Calculated properties

[HSE06 hybrid DFT] ZrS2Br12 (R-3m): calculated band gap = 2.59 eV
[HSE06 hybrid DFT] LiAc2USe6 (R3): calculated band gap = 2.33 eV
[r2SCAN meta-GGA] PtCrSnO6 (P42nm): calculated band gap = 0.17 eV
[r2SCAN+rVV10] C9H12Br2CuN4O3 (P-1): calculated band gap = 1.23 eV
[HSE06 hybrid DFT] FeMo2S4 (C2/c): calculated band gap = 1.11 eV
[HSE06 hybrid DFT] C11H13BrO2Se (Cc): calculated band gap = 3.78 eV
[r2SCAN meta-GGA] La2YPd4Ge3 (P-4m2): calculated band gap = 0.00 eV
[HSE06 hybrid DFT] Ag2TcBr6 (R-3): calculated band gap = 2.04 eV
[HSE06 hybrid DFT] K2BaPb4 (C2/c): calculated band gap = 0.00 eV
[HSE06 hybrid DFT] cubic cesium calcium chloride: calculated band gap = 6.85 eV
[r2SCAN meta-GGA] Cs2K2PuO6 (C2/m): calculated band gap = 0.77 eV
[HSE06 hybrid DFT] La2AlCrO6 (C2/m): calculated band gap = 4.48 eV
[r2SCAN meta-GGA] Sr7Pd2Ag2 (Imm2): calculated band gap = 0.00 eV
[HSE06 hybrid DFT] C8H5Cl2NO (P21/c): calculated band gap = 3.44 eV
[GW (G0W0 from r2SCAN)] wurtzite BP (P63mc): calculated band gap = 1.91 eV [lab value: BP (F-43m): band gap = 2.2 eV (powder, optical spectroscopy)]
[r2SCAN+rVV10] C17H20F2N4O3S (P1): calculated band gap = 3.18 eV
[r2SCAN+rVV10] C14H8N2 (P21/c): calculated band gap = 2.74 eV
[HSE06 hybrid DFT] K3La2PuS6 (C2/m): calculated band gap = 2.63 eV
[HSE06 hybrid DFT] Mg2ZrSnO6 (R3): calculated band gap = 5.83 eV
[HSE06 hybrid DFT] Na2FeReO6 (R-3): calculated band gap = 2.63 eV
[r2SCAN meta-GGA] Ba2ZnGa7 (P-4m2): calculated band gap = 0.00 eV
[r2SCAN+rVV10] As3Se4 (C2/m): calculated band gap = 0.00 eV
[HSE06 hybrid DFT] NdP3O9·3H2O (P-6) (remark: 4f levels left out): calculated band gap = 7.35 eV
[r2SCAN+rVV10] Tl2AgPaS4 (P2/m): calculated band gap = 0.68 eV